{"formula": "rock-salt tin monoselenide", "case": "(001) face, t_film = 9.0 Å", "xc": "PBE", "electron affinity [eV]": 3.66, "experimental value": "SnSe (orthorhombic (GeS-type, Pnma)): electron affinity = 4.03 eV ((100) face, photoemission plus optical absorption)"}
{"formula": "ordered WSe1.5Te0.5", "sg": "P3m1, #156", "case": "P(Te), 1 out of 4", "xc": "PBE", "remark": "doubtful: it includes the strain energy of another functional's geometry", "energy of substitution [eV]": 0.00}
{"formula": "C14 HfAl2", "sg": "P63/mmc", "case": "(10-10) surface, 13.6 Å film", "xc": "PBEsol", "remark": "doubtful: it includes the strain energy of another functional's geometry", "surface energy per unit area [J/m²]": 1.86}
{"formula": "Hf1 S1 Te1", "case": "V(Hf)⁰ in a sheet, calculated in a cell of 36 atoms", "xc": "PBE", "height difference Δz between the highest and lowest atoms [Å]": 3.405, "average displacement of first-nearest-neighbor atoms away from the defect site [Å]": 0.251, "maximum displacement of a host atom from its unrelaxed position [Å]": 0.251}
{"formula": "cubic aluminum arsenide", "case": "V(Al)⁰, 32-atom simulation cell, Al-rich chemical potentials", "xc": "MACE-MPA-0 (machine-learned potential)", "E_form [eV]": 3.34}
{"formula": "Sb1 Sc1 Se1 Te2", "sg": "R3m, #160", "case": "nanosheet, 2-layer stack", "xc": "LDA", "remark": "doubtful", "IP [eV]": 5.80}
{"formula": "MnSb (manganese antimonide)", "sg": "P63/mmc, #194", "case": "(11-20) face, t_film = 4.0 Å", "xc": "PBEsol", "magnetic moment [μ_B/atom]": 1.43}
{"formula": "Pt1 S1 Se3 Sn1", "sg": "P3m1, #156", "case": "P(Se) (site 1 of 3), 1 out of 12", "xc": "PBE+rVV10L", "DOS within ~0.4 eV of EF [states/eV per atom]": 0.235}
{"formula": "ordered Hf0.5Ti0.5Si", "sg": "P21/m, #11", "case": "(010) face, t_film = 3.7 Å", "xc": "PBE", "remark": "doubtful: it includes the strain energy of another functional's geometry", "surface energy per unit area [J/m²]": 1.97}
{"formula": "B4 Dy1 La1 Ru6", "sg": "P6/mmm, #191", "xc": "MACE-MPA-0 (machine-learned potential)", "volume per atom [A^3/atom]": 13.6}
{"formula": "ordered HgSe0.25S0.75", "sg": "P-43m, #215", "case": "I(S), 1 out of 12", "xc": "PBEsol", "cell length a [Å]": 6.016, "average distance from the dopant site to its 4 nearest neighbors [Å]": 3.037, "change in average atomic volume [%]": 3.197}
{"formula": "Ga3AlP4", "sg": "P3m1", "case": "neutral Al-on-Ga antisite (site 3 of 3), 32-atom cell", "xc": "PBE", "calculated largest gap near EF [eV]": 1.445, "calculated HOMO-LUMO energy gap ΔEHL [eV]": 1.445}
{"formula": "B19 WIr", "case": "(100) face, t_film = 6.7 Å", "xc": "PBEsol", "workfunction [eV]": 5.19}
{"formula": "Fe3 Ni2", "sg": "C2/m, #12", "xc": "PBE", "DOS within ~0.2 eV of EF [states/eV per atom]": 1.007, "near-EF spin polarization [%]": -58.58, "largest atomic spin magnetic moment [μB]": 2.580, "experimental value": "Fe0.6Ni0.4 (alloy, Fm-3m): ordered moment = 2.44 μB (polycrystal, for Fe, 298 K, disordered, neutron scattering)"}
{"formula": "α-PbO2-type germania", "case": "N(O), 1 out of 16", "xc": "LDA", "total spin magnetic moment of the cell [μB]": 1, "largest atomic spin magnetic moment [μB]": 0.297}
{"formula": "wurtzite HgS", "sg": "P63mc", "case": "(10-10) surface, 3.6 Å film", "xc": "WC", "calculated bandgap [eV]": 1.40, "experimental value": "bulk HgS (P3121): band gap = 2.0 eV (red form)"}